Calculated properties

When 2H-niobium(IV) sulfide (ε_[1-100] = +0.75%, uniaxial) is calculated with LDA, the volume is 18 Å³/atom.

When Mo3GaC2 (P6_3/mmc) is calculated with PET-OMAD-S (machine-learned potential), the volume is 12 Å³/atom.

When InGa3O6 (Cm) is calculated with PBEsol, the mean electron mass is 0.22 m_e.

We ran PBEsol on BaLiBi (P6_3/mmc) (remark: without LO-TO splitting) and found that its top optical phonon is 322 cm-1.

When Sr2NiTeO6 (Immm) (spins parallel) is calculated with PBEsol+U, the volume is 12 Å³/atom. Experiment gives Sr2NiTeO6 (C2/m) a volume of 12.33 Å³/atom (diffraction).

We ran r2SCAN on BeCd2Te3 (Cmc21) and found that its volume is 30 Å³/atom.

We ran r2SCAN+SOC on β-TaNO (15 GPa) (remark: doubtful) and found that its hole mass (harmonic mean over directions) is 1.266 m_e.

We ran rev-vdW-DF2 on TeSe3O8 (Pm) (ε_[010] = +1%, uniaxial) and found that its volume is 14 Å³/atom.

When In7P4As3 (R3m) (R3m atomic arrangement with 14% mixed pairs) is calculated with GW (G₀W₀@r2SCAN), the calculated band gap is 0.7 eV.

When Cu2SiSe4 (I-42m) is calculated with r2SCAN, the density of states within about 0.2 eV of the Fermi level is 0.803 states/eV per atom.

We ran SevenNet-l3i5 (machine-learned potential) on MgRuO4 (I4_1/amd) and found that its volume is 13 Å³/atom.

When Mn3Co5 (Pmm2) is calculated with PBEsol, the density of states within about 0.2 eV of the Fermi level is 1.242 states/eV per atom, the spin polarisation near the Fermi level is 10.46 % and the largest spin moment on one atom is 0.999 μB.